{"formula": "Si1 Ta2 Te4", "sg": "P-1", "xc": "r2SCAN+rVV10", "exfoliation energy [meV/Å^2]": 20.6}
{"formula": "lanthanum tungsten oxide (La₃WO₇)", "sg": "P2₁/m", "case": "neutral oxygen vacancy, μ_O at the O-rich limit", "xc": "r2SCAN+U", "formation enthalpy [eV]": 5.12}
{"formula": "F2 H12 Sr7", "sg": "P-6", "xc": "r2SCAN", "heat of formation [eV per atom]": -1.11}
{"formula": "Cs₂In₂Al intermetallic", "sg": "Immm", "xc": "r2SCAN+rVV10", "D_calc [g/cm^3]": 4.66, "formation energy ΔEcp relative to the most competing phases [meV/atom]": -4, "E_coh per atom [eV per atom]": 2.35}
{"formula": "(11-2)-oriented Ba2 In2 Pd3 Pt1 Tl2 surface", "sg": "Pm", "xc": "r2SCAN", "oxygen adsorption energy calculated with the r²SCAN functional [eV]": 0.10, "CO adsorption energy using the regularized-restored SCAN (r²SCAN) functional [eV]": -1.45, "atomic oxygen adsorption energy minus CO adsorption energy from the r²SCAN meta-GGA [eV]": 1.55}
{"formula": "ScHf8Mo4Sn3B20", "sg": "P-3m1", "xc": "r2SCAN", "D_calc [g/cm^3]": 9.77, "formation energy ΔEcp relative to the most competing phases [meV/atom]": 74, "E_coh per atom [eV per atom]": 6.66, "DOS at the Fermi level [per eV per atom]": 0.24}
{"formula": "B12 Br2 Cs1 K5 O20", "sg": "Pm", "xc": "PBE0", "theoretical energy gap including spin-orbit interaction [eV]": 6.92, "D_calc [g/cm^3]": 2.88}
{"formula": "Sr5CuIn2", "sg": "Ima2", "xc": "r2SCAN", "V/N [Å³ per atom]": 37.5}
{"formula": "barium copper indium sulfide (BaCuInS₃)", "sg": "Pmn2₁", "xc": "HSE06", "theoretical Eg^dir [eV]": 1.88, "theoretical energy gap including spin-orbit interaction [eV]": 1.86}
{"formula": "CoNi₃ intermetallic", "sg": "R-3m", "xc": "r2SCAN", "D_calc [g/cm^3]": 9.22, "formation energy ΔEcp relative to the most competing phases [meV/atom]": 29, "E_coh per atom [eV per atom]": 4.66, "DOS at the Fermi level [per eV per atom]": 1.11}
{"formula": "Be5 Sb2 Te4", "sg": "I4₁/amd", "xc": "r2SCAN+rVV10", "heat of formation [eV per atom]": -0.31}
{"formula": "C4 Li1 Na3 O8", "sg": "P1", "xc": "r2SCAN+rVV10", "magnetic moment [μ_B/atom]": 0.00}
{"formula": "PaZrC2", "sg": "R-3m", "xc": "r2SCAN", "bulk modulus K [GPa]": 208}
{"formula": "(100)-oriented spinel CdAl₂S₄ surface", "xc": "r2SCAN", "specific surface energy [J/m2]": 0.66}
{"formula": "Ta4Sn2GeC2", "sg": "P-6m2", "xc": "r2SCAN", "bulk modulus K [GPa]": 161}
{"formula": "copper niobium fluoride (CuNbF₈)", "sg": "P2/c", "xc": "r2SCAN+rVV10", "heat of formation [eV per atom]": -2.67}
{"formula": "calcium hafnium tin sulfide (CaHf₈Sn₇S₂₄)", "sg": "Pm", "xc": "HSE06", "theoretical bandgap [eV]": 1.67}
{"formula": "CsPt₃Ga₄ intermetallic", "sg": "R-3m", "case": "(0001) surface plane", "xc": "r2SCAN+rVV10", "specific surface energy [J/m2]": 0.48}
{"formula": "Sc₂HfFe₅Co intermetallic", "sg": "P-3m1", "xc": "r2SCAN", "V/N [Å³ per atom]": 14.4}
{"formula": "FeB2", "sg": "P63/mmc", "xc": "r2SCAN", "heat of formation [eV per atom]": -0.11}
{"formula": "Zr₂Re₃Os intermetallic", "sg": "R-3", "xc": "r2SCAN", "bulk modulus K [GPa]": 269}
{"formula": "hafnium zirconium arsenide (HfZr₂As₃)", "sg": "I4/mmm", "xc": "r2SCAN", "D_calc [g/cm^3]": 8.05, "formation energy ΔEcp relative to the most competing phases [meV/atom]": 70, "E_coh per atom [eV per atom]": 5.60, "DOS at the Fermi level [per eV per atom]": 0.41}
{"formula": "α-Al2O3", "sg": "R-3c", "xc": "r2SCAN", "V/N [Å³ per atom]": 8.5, "experiment": "volume 8.48 Å³/atom (diffraction)"}
{"formula": "F5 K1 O4 W2", "sg": "P2/c", "xc": "HSE06+D3", "theoretical bandgap [eV]": 4.42}